Simulation summary

crystal, space group, case, functional, remark, result, experiment
manganese iron silicide MnFe2Si, Fm-3m, -2% uniaxial strain parallel to [111], PET-OMat-S (machine-learned potential), -, atomic volume 10.7 A^3/atom, unstrained MnFe2Si (Fm-3m): volume 10.92 Å³/atom (diffraction)
aluminum antimonide AlSb, -, -2.4% uniaxial strain parallel to [110], r2SCAN, -, E_strain 4.724 meV/atom; uniaxial stress (tension positive) -2.162 GPa, -
Ta5Mo3 intermetallic, R32, -, PET-OMat-S (machine-learned potential), -, bulk elastic modulus 211 GPa, -
Fe3CoPt4Ag4, Pmm2, -, PBEsol, -, magnetic moment per atom 1.08 μB/atom, -
ordered W0.375Mo0.625N, Pmm2, Pmm2 atomic arrangement with 56% mixed pairs, PBEsol, -, N(E) within ~0.4 eV of E_F 0.385 states/eV per atom, -
GeTe, F-43m, -, LDA, -, atomic volume 35.2 A^3/atom, GeTe (Fm-3m): volume 27.27 Å³/atom (diffraction)
sodium lanthanum hafnium oxide NaLaHf2O6, Cmmm, -, PBE, -, θ_D from the mean sound velocity 488.3 K, -
ordered MgGe0.5Si0.5O3, R3, (0001)-plane biaxial strain: -1%, SevenNet-0 (machine-learned potential), -, atomic volume 9.4 A^3/atom, -
Mo2GaC MAX phase, P63/mmc, "+1.5% biaxial strain in the (0001) plane, other dimensions held", PBEsol, -, computed bandgap 0.00 eV, "unstrained Mo2GaC (MAX phase, P63/mmc): band gap 0 eV (a metal, no gap)"
2H-Ge, -, -2.25% uniaxial strain parallel to [11-20], Tersoff (force field), without LO-TO splitting, highest-frequency Γ mode without LO–TO splitting 343 cm^-1, "unstrained Ge (4-layer polytype, P63/mmc): highest zone-centre phonon 299 cm⁻¹ (powder, Raman)"
In5Sb4Bi, R3m, -, PBEsol, -, atomic volume 35.3 A^3/atom, -
TiAl, P-6m2, -2% biaxial strain in the (0001) plane, PBEsol, -, "N(E) within ~0.2 eV of E_F 1.098 states/eV per atom; avg. Fermi velocity v_F 3.182 10⁵ m/s; E_strain 9.211 meV/atom; average in-plane normal stress (+ tensile, − compressive) -4.759 GPa", -
ordered MgSi0.5Ge0.5N2, Pc, -, HSE06@PBE, -, computed bandgap 4.83 eV, -
hafnium rhodium germanide HfRhGe, P-62m, at 8 GPa, PBE, -, N(E) within ~0.2 eV of E_F 0.617 states/eV per atom, -
ScBN2, P3m1, -, GW (G0W0 from PBE), -, computed bandgap 2.93 eV, -
Co3Fe, Pm-3m, -, PBEsol, -, magnetic moment per atom 1.83 μB/atom, -
molybdenum tantalum arsenide MoTaAs3, C2/m, +0.5% uniaxial strain parallel to [100], PBE, -, atomic volume 18.4 A^3/atom, -
lead scandium tantalum oxide Pb2ScTaO6, Pmm2, -, r2SCAN+rVV10, -, electron effective mass 0.33 m_0, -
TiSi2, I4/mmm, -, PET-MAD-S 1.6 (machine-learned potential), -, enthalpy of formation -0.33 eV per atom, TiSi2 (Fddd): formation enthalpy -42.9 kcal/mol (298 K)
ordered TiTa1.5Nb0.5N3, P-6m2, -, PBEsol, -, atomic volume 10.1 A^3/atom, -
barium zirconium titanium oxide Ba3ZrTi2O9, Amm2, -, r2SCAN+D3(BJ)-ATM, -, atomic volume 13.4 A^3/atom, -
Li6PBi, P-6m2, -, PBE, -, cell parameter a 4.543 Å; c-axis lattice parameter 8.066 Å; density 3.244 g/cm^3; mean nearest-neighbour (NN) spacing 2.565 Å; d_min(P–first shell) 2.572 Å; largest P–ligand distance in the first coordination shell 2.899 Å, -
BaHfAg2Sb4, P4mm, -, LDA, -, density 8.600 g/cm^3; mean nearest-neighbour (NN) spacing 2.940 Å; cell parameter a 4.265 Å; c-axis lattice parameter 10.81 Å; mean distance between the hafnium site and the 12 closest atoms 3.154 Å, -
nickel selenide NiSe, P63mc, -, PBEsol, -, density 6.389 g/cm^3; mean nearest-neighbour (NN) spacing 2.274 Å; cell parameter a 3.550 Å; c-axis lattice parameter 6.557 Å; mean distance between the nickel site and the 4 closest atoms 2.279 Å, "NiSe (γ, millerite type, R3m): density 7.114 g/cm³ (powder, X-ray)"